Q: What does PET-MAD-S 1.6 (machine-learned potential) give for monoclinic Sn3CdZnO8 (#8) (uniaxially strained by +0.5% along [010])?
A: The average volume per atom is 13 Å^3/atom.

Q: What does PBEsol give for BaAuSeF (P4/nmm)?
A: The average volume per atom is 21 Å^3/atom.

Q: What does r²SCAN give for CdPbF6 (R-3)?
A: The average volume per atom is 16 Å^3/atom.

Task: estimate the PET-OMAD-S (machine-learned potential) result for tetragonal ordered Sr0.5Ca0.5RuGe (#99).
Answer: average volume per atom 21 Å^3/atom

Task: estimate the r²SCAN result for tetragonal RuLaSi (#129).
Answer: average volume per atom 22 Å^3/atom
In the lab, RuLaSi (P4/nmm) shows a volume of 20.92 Å³/atom (diffraction).

Q: What does PBEsol give for rhombohedral RhZnF6 (#148)?
A: The average volume per atom is 12 Å^3/atom.

Q: What does r²SCAN give for tetragonal AuTiZr2 (#123) (biaxially strained by -0.8% in the (100) plane)?
A: The average volume per atom is 20 Å^3/atom.

Task: estimate the HSE06 result for orthorhombic lanthanum indate.
Answer: average volume per atom 14 Å^3/atom
Experiment gives it a volume of 13.97 Å³/atom (295 K, diffraction).

Q: What does PET-OMAD-S (machine-learned potential) give for CaLaNiCu (Amm2) (-4.5% uniaxial strain along [001]) (remark: doubtful: it relaxed to a cell whose proportions differ from the given one's by over 8%)?
A: The average volume per atom is 22 Å^3/atom.

Task: estimate the HSE06 result for tetragonal B2PAs (#115).
Answer: average volume per atom 13 Å^3/atom

Q: What does r²SCAN give for tetragonal PtWZr6 (#139)?
A: The average volume per atom is 21 Å^3/atom.

Task: estimate the optB88-vdW result for rhombohedral TlLaSeTe (#160).
Answer: average volume per atom 35 Å^3/atom